Simulation summary

(Sc, Nb)-codoped t-HfO2 (P42/nmc) with dopants on 3.12% and 3.12% of cation sites, respectively, stress-free, one quasi-random Hf30ScNbO64 cell
functional: PBEsol
remark: not checked against measurements
calculated band gap (counting any defect levels): 3.41 eV

8-formula-unit BaTiO3 perovskite supercell with 5 Hf substituted for Ti, one quasi-random cell, stress-free, space group Amm2
functional: DD-PBE0 on r2SCAN+rVV10 geometries
remark: not checked against measurements
calculated band gap: 4.48 eV

anatase-type tin dioxide
functional: PBEsol
remark: this method missed its lab check
calculated band gap: 1.54 eV
expt.: SnO2 (rutile, P42/mnm): band gap = 3.8 eV (powder, UV-vis-NIR diffuse reflectance)

BaTiO3 perovskite, (110) film at -2% biaxial strain, space group Amm2
functional: HSE06 on r2SCAN+rVV10 geometries
remark: not checked against measurements
calculated band gap: 3.56 eV

Mg/Si co-substituted GaN in the layered hexagonal phase, kept flat, with cation-site fractions of 25% and 25%, respectively, stress-free, one quasi-random Ga24Mg12Si12N48 cell
functional: r2SCAN
remark: the same calculation in HSE06 missed its lab check
calculated band gap (counting any defect levels): 1.98 eV

layered hexagonal (held flat) GaN with Gd on 8.33% of the cation sites, clamped to the wurtzite phase's (0001) plane at +2% biaxial strain, one quasi-random Ga44Gd4N48 cell
functional: r2SCAN+rVV10
remark: the same calculation in HSE06 missed its lab check; 4f levels left out
calculated band gap (counting any defect levels): 1.91 eV

wurtzite AlN with In on 16.7% of the cation sites, (0001) film at -3% biaxial strain, one quasi-random Al40In8N48 cell
functional: LDA
remark: the same calculation in HSE06 missed its lab check
calculated band gap (counting any defect levels): 3.09 eV

antipolar orthorhombic (Pbca) HfO2 with Sn on 6.25% of cation sites and uncompensated O vacancies on 3.12% of O sites, stress-free, one quasi-random Hf30Sn2O62 cell
functional: LDA
remark: not checked against measurements
calculated band gap (counting any defect levels): 2.67 eV

perovskite SrTiO3 with 1 Ge for Ti in 8 formula units, stress-free, space group R-3
functional: HSE06 on r2SCAN+rVV10 geometries
remark: not checked against measurements; its symmetry isn't settled
calculated band gap: 3.49 eV

layer-ordered La-substituted AlN (layered hexagonal, no buckling allowed, 8.33 cation% La in total, all in alternate basal planes), stress-free, Al44La4N48 cell
functional: LDA
remark: the same calculation in HSE06 missed its lab check
calculated band gap (counting any defect levels): 2.00 eV

Ruddlesden-Popper Sr3Ti2O7, (001) film clamped to the lattice of SrVO3, space group Ccce
functional: DD-PBE0 on r2SCAN+rVV10 geometries
remark: not checked against measurements
calculated band gap: 3.75 eV

ZnO (wurtzite), Mg content 4.17% of cation sites, stress-free, one quasi-random Zn46Mg2O48 cell
functional: HSE06
remark: this method missed its lab check
calculated band gap (counting any defect levels): 2.62 eV

cubic zinc-blende Al0.67Sc0.33N with 8.33% of the cations substituted by Mg and 8.33% by Ti, stress-free, one quasi-random Al24Sc16Ti4Mg4N48 cell
functional: r2SCAN
remark: the same calculation in HSE06 missed its lab check
calculated band gap (counting any defect levels): 2.43 eV

AlN (wurtzite), Gd content 25% of cation sites, stress-free, one quasi-random Al36Gd12N48 cell, uniform polarization reversal through the layered hexagonal structure
functional: HSE06 on r2SCAN+rVV10 geometries
remark: 4f levels left out
calculated band gap (at the transition state): 2.39 eV

bulk monoclinic (P21/c) Hf0.5Zr0.5O2, ordered alloy, clamped to the polar phase's lattice in its (001) plane, twofold axis a along the polar phase's long axis
functional: RPBE on r2SCAN+rVV10 geometries
remark: not checked against measurements
calculated band gap: 3.95 eV

Pca2₁ Hf0.5Zr0.5O2 with 6.25% Y on cation sites, compensated by vacancies on 1.56% of O sites, (001) film at -2% biaxial strain, one quasi-random Hf15Zr15Y2O63 cell, uniform polarization reversal with oxygen crossing the cation planes, through Pbcm
functional: HSE06 on r2SCAN+rVV10 geometries
calculated band gap (at the transition state): 4.89 eV

monoclinic (P21/c) ZrO2 with Ce on 12.5% of the cation sites, with the dopants clustered on neighbouring sites, stress-free, Zr28Ce4O64 cell
functional: HSE06
remark: not checked against measurements
calculated band gap (counting any defect levels): 4.11 eV

rutile TiO2–SiO2 with (100) superlattice ordering, 1 and 3 cation planes in turn, stress-free, space group P2/m
functional: DD-PBE0 on r2SCAN+rVV10 geometries
remark: not checked against measurements
calculated band gap: 3.25 eV

ML HfSe2/ML Ga2Se3 vdW heterostructure (Ga2Se3 in the polar α-In2Se3 phase), 1×1 on 1×1 cells, the polar layer strained to fit, the polar layer's dipole towards HfSe2, which lies on its fourfold side
functional: HSE06 on r2SCAN+rVV10 geometries
remark: not checked against measurements
calculated band gap: 0.41 eV

polar orthorhombic (Pca21) ZrO2 with Ge on 6.25% of the cation sites, clamped to the polar phase's (001) plane at +1% biaxial strain, in its own lowest orientation, one quasi-random Zr30Ge2O64 cell
functional: HSE06 on r2SCAN+rVV10 geometries
remark: not checked against measurements
calculated band gap (counting any defect levels): 5.46 eV

Pca2₁ Hf0.5Zr0.5O2 with 12.5% Bi on cation sites, compensated by vacancies on 3.12% of O sites, stress-free, one quasi-random Hf14Zr14Bi4O62 cell, lowest unconstrained path found for polarization reversal in 32 formula units
functional: HSE06 on r2SCAN+rVV10 geometries
calculated band gap (at the transition state): 3.74 eV

polar orthorhombic (space group No. 29) HfO2 co-substituted with Gd (6.25% of cation sites) and Ti (3.12% of cation sites) plus compensating O-site vacancies (1.56% of O sites), stress-free, one quasi-random Hf29Gd2TiO63 cell
functional: HSE06
remark: not checked against measurements; 4f levels left out
calculated band gap (counting any defect levels): 4.43 eV

antipolar orthorhombic (Pbca) Hf0.25Zr0.75O2 with uncompensated vacancies on 6.25% of the O sites, stress-free, one quasi-random Zr24Hf8O60 cell
functional: r2SCAN
remark: not checked against measurements
calculated band gap (counting any defect levels): 1.48 eV

5-layer stack of WSe2 in AbA CaC AbA BcB CbC stacking, sites lettered from the bottom, anions in capitals
functional: HSE06 on r2SCAN+rVV10 geometries
remark: not checked against measurements
calculated band gap: 1.63 eV

rs-MgO (16-f.u. supercell, 1 Mg replaced with Sr), stress-free, space group Im-3m
functional: DD-PBE0 on r2SCAN+rVV10 geometries
remark: not checked against measurements
calculated band gap: 7.46 eV

Ba-doped monoclinic Hf0.5Zr0.5O2 (P21/c) with Ba on 3.12% of cation sites and charge-compensating vacancies on 1.56% of O sites, clamped to the polar phase's (001) plane at -2% biaxial strain, in its own lowest orientation, one quasi-random Zr16Hf15BaO63 cell
functional: HSE06 on r2SCAN+rVV10 geometries
remark: not checked against measurements
calculated band gap (counting any defect levels): 5.37 eV

monoclinic (P21/c) HfO2 with Ca on 6.25% of the cation sites and compensating vacancies on 3.12% of the O sites, clamped to the polar phase's (001) plane at +2% biaxial strain, in its own lowest orientation, one quasi-random Hf30Ca2O62 cell
functional: HSE06 on r2SCAN+rVV10 geometries
remark: not checked against measurements
calculated band gap (counting any defect levels): 5.13 eV

tin-doped HfO2 in the polar Pca2_1 phase, Sn on 6.25% of cation sites, (111) film at 0% biaxial strain, one quasi-random Hf30Sn2O64 cell
functional: HSE06 on r2SCAN+rVV10 geometries
remark: not checked against measurements
calculated band gap (counting any defect levels): 5.58 eV

4H polytype of NdInO3, stress-free, space group P31c
functional: HSE06 on r2SCAN+rVV10 geometries
remark: not checked against measurements; the 4H hexagonal cell is probably only metastable; the 4H hexagonal cell's phonons weren't tested; 4f levels left out
calculated band gap: 4.36 eV

(Y, Ta)-codoped t-ZrO2 (P42/nmc) with dopants on 6.25% and 6.25% of cation sites, respectively, clamped to the polar phase's (001) plane at -2% biaxial strain, in its own lowest orientation, one quasi-random Zr28Y2Ta2O64 cell
functional: r2SCAN+rVV10
remark: not checked against measurements
calculated band gap (counting any defect levels): 4.33 eV

(011) head-to-tail 90° domain wall in ferroelectric orthorhombic Hf0.75Zr0.25O2 (Pca21), a twin that exchanges b and c, by the operation (a,c,-b), cations ordered with one Zr in each 12-atom cell
functional: HSE06 on r2SCAN+rVV10 geometries
remark: not checked against measurements
calculated band gap (of a single domain, on the supercell's k-mesh): 5.82 eV
calculated band gap (with the walls, on the supercell's k-mesh): 5.34 eV
valence band edge relative to a single domain's: 0.07 eV
conduction band edge relative to a single domain's: -0.40 eV
size of the potential step across the wall: 0.42 eV

Zr:HfO2, tetragonal P42/nmc, 50% cation-site substitution, dopants ordered into adjacent cation planes in turn perpendicular to the polar-phase c axis, stress-free, Hf16Zr16O64 cell
functional: HSE06
calculated band gap (counting any defect levels): 5.96 eV